Computed values

RuIrCo (P3m1)
functional: DFT-PBEsol
volume: 12.7 Å³/atom

HfW2N3 (P21/m)
functional: DFT (LDA)
volume: 10.2 Å³/atom

BaFePdP2 (F222)
functional: MACE-MPA-0 (machine-learned potential)
volume: 20.0 Å³/atom

nickel dioxide (Fm-3m)
functional: DFT (LDA)
volume: 8.1 Å³/atom

SrCaRh2In8 (Pmm2)
functional: DFT-PBEsol
volume: 23.0 Å³/atom

LaIrFeB2 (I-4m2)
functional: DFT-HSE06
volume: 14.7 Å³/atom

AgAlTiSe4 (I-4)
functional: DFT-PBEsol
volume: 25.1 Å³/atom

ZnSnCl6 (R-3)
functional: rMS-RPBEl
volume: 25.5 Å³/atom

TiRh4Al5 (P4/mmm)
functional: DFT-r2SCAN
volume: 13.8 Å³/atom

γ-lead tetragermanate, +2.4% [100] uniaxial strain
functional: DFT-PBEsol
volume: 12.9 Å³/atom
measured: unstrained PbGe4O9 (C2): volume 12.59 Å³/atom (diffraction)

CoPt7Si2 (I4/mmm)
functional: SCAN
remark: doubtful: the cell isn't fully relaxed
volume: 14.6 Å³/atom

SnSi4Ge4C (Cm), +2.25% biaxial strain in the (100) plane
functional: DFT-r2SCAN
volume: 20.7 Å³/atom

TiW2 (P63/mmc)
functional: DFT-PBEsol
volume: 16.9 Å³/atom

CaAsO3 (R-3)
functional: DFT-r2SCAN
volume: 11.5 Å³/atom

Co2Pt5Ge3Si5 (R3m)
functional: DFT-r2SCAN
volume: 16.1 Å³/atom

RuAl2 (Cmcm)
functional: HISS
volume: 13.5 Å³/atom